{"formula": "monoclinic Ge₃SeTe₂", "sg": "C2/m", "case": "P = 1 GPa", "xc": "PET-OMat-S (machine-learned potential)", "atomic volume [Å3/atom]": 25.1}
{"formula": "CaB6", "sg": "Pm-3m", "case": "+0.8% biaxial strain in the (110) plane", "xc": "rVV10", "atomic volume [Å3/atom]": 10.2, "experiment": "unstrained CaB6 (Pm-3m): volume = 10.17 Å³/atom (diffraction)"}
{"formula": "BaCrS2", "sg": "P4/nmm", "xc": "DFT (PBEsol)", "atomic volume [Å3/atom]": 23.1}
{"formula": "orthorhombic FePtNi₂", "sg": "Pmm2", "case": "biaxial ε∥ = -4.5%, (001) plane", "xc": "DFT (PBE)", "atomic volume [Å3/atom]": 12.0}
{"formula": "orthorhombic Ba₂Mn₂Sb₃Bi", "sg": "Immm", "case": "biaxial ε∥ = -3%, (001) plane", "xc": "DFT (PBE)", "atomic volume [Å3/atom]": 30.2}
{"formula": "rhombohedral ordered Sc₀.₆In₀.₄N", "sg": "R3̄m", "case": "uniaxial strain ε = -2.4% along [0001]", "xc": "PET-OMat-S+D3(BJ) (machine-learned potential)", "atomic volume [Å3/atom]": 11.6}
{"formula": "monoclinic ordered Mg₀.₅Zn₀.₅O", "sg": "Cm", "xc": "PET-MAD-S 1.6+D3(BJ) (machine-learned potential)", "atomic volume [Å3/atom]": 11.7}
{"formula": "trigonal InAl₃N₃As", "sg": "P3m1", "xc": "PET-MAD-S 1.6 (machine-learned potential)", "atomic volume [Å3/atom]": 14.1}
{"formula": "rhombohedral TiWVC₂", "sg": "R3m", "xc": "DFT (PBEsol)", "atomic volume [Å3/atom]": 10.9}
{"formula": "tetragonal SrCrSi₂", "sg": "I4/mmm", "case": "P = 4 GPa", "xc": "DFT (PBE)", "atomic volume [Å3/atom]": 19.3}
{"formula": "orthorhombic WTiO₄", "sg": "Cmmm", "xc": "DFT (PBEsol)", "atomic volume [Å3/atom]": 10.7}
{"formula": "rhombohedral PdAu", "sg": "R3̄m", "case": "biaxial ε∥ = +1.5%, (0001) plane", "xc": "BLYP", "atomic volume [Å3/atom]": 18.0}